Crystal; Symmetry; Theory; Volume [Å³ per atom]; experiment
AuRhHf2; P4/mmm, no. 123; r2SCAN meta-GGA; 18.3; -
CaBiTeO6; P-31c; r2SCAN meta-GGA; 14.3; -
RhPrSi2; Cmcm, no. 63; r2SCAN meta-GGA; 18.9; -
InAu2Ag2; C2/c, no. 15; r2SCAN meta-GGA; 18.2; -
Ag3SbBr2F6; C2/m, no. 12; r2SCAN meta-GGA; 19.1; -
BeTl2I4; P21, no. 4; r2SCAN+rVV10; 36.5; -
In2PdSc; I4/mmm, no. 139; r2SCAN meta-GGA; 20.2; -
CoFeZr2; P4/mmm, no. 123; r2SCAN meta-GGA; 16.4; -
Au2Rb4O; I4/mmm, no. 139; r2SCAN meta-GGA; 37.0; -
Cs8P2S; Immm, no. 71; r2SCAN+rVV10; 40.6; -
Rb2Zn2Se2S; C2/m; r2SCAN+rVV10; 26.9; -
PdCeH4; Cmcm, no. 63; r2SCAN meta-GGA; 10.3; -
MoLa2SiO8; P21/c, no. 14; r2SCAN meta-GGA; 13.4; -
C8H24Cl4N2Pd; P42/mnm, no. 136; r2SCAN+rVV10; 10.5; -
C3H9NOSi; P21/c, no. 14; r2SCAN+rVV10; 9.3; volume 10.21 Å³/atom (293 K, diffraction)
Mo5Hg2O16; P2/c, no. 13; r2SCAN meta-GGA; 14.8; -
AuInSb2; P2/m; r2SCAN+rVV10; 26.0; -
Cs2PdBr3F; Amm2; r2SCAN+rVV10; 34.1; -
Ba2Pd6GaSi; C2/m; r2SCAN meta-GGA; 21.4; -
Ga2Ag2La; P4/nmm, no. 129; r2SCAN meta-GGA; 21.2; -
AlMnP; Pnma, no. 62; r2SCAN meta-GGA; 13.1; -
Ga4Pd8Y; I4/mmm, no. 139; r2SCAN meta-GGA; 15.7; -
AuPdRbCl6; Cm, no. 8; r2SCAN+rVV10; 27.0; -
In3Mn2Zr3; P-62m, no. 189; r2SCAN meta-GGA; 20.4; -
Ti5Sb3Se; P63/mcm, no. 193; r2SCAN meta-GGA; 18.4; -
Au2YGe2; I4/mmm, no. 139; r2SCAN meta-GGA; 19.8; -
Pt2RuTa3; Pmma, no. 51; r2SCAN meta-GGA; 16.0; -
PdNiSr2N; P4/mmm, no. 123; r2SCAN meta-GGA; 20.2; -
Fr2InBr5; I4mm; r2SCAN+rVV10; 41.2; -
MoNaKBr6; P-31c, no. 163; r2SCAN+U+rVV10; 32.7; -
MoW2Se2S4; P3m1, no. 156; r2SCAN+rVV10; 19.5; -
ZnCo4V3; P4/mmm, no. 123; r2SCAN meta-GGA; 11.8; -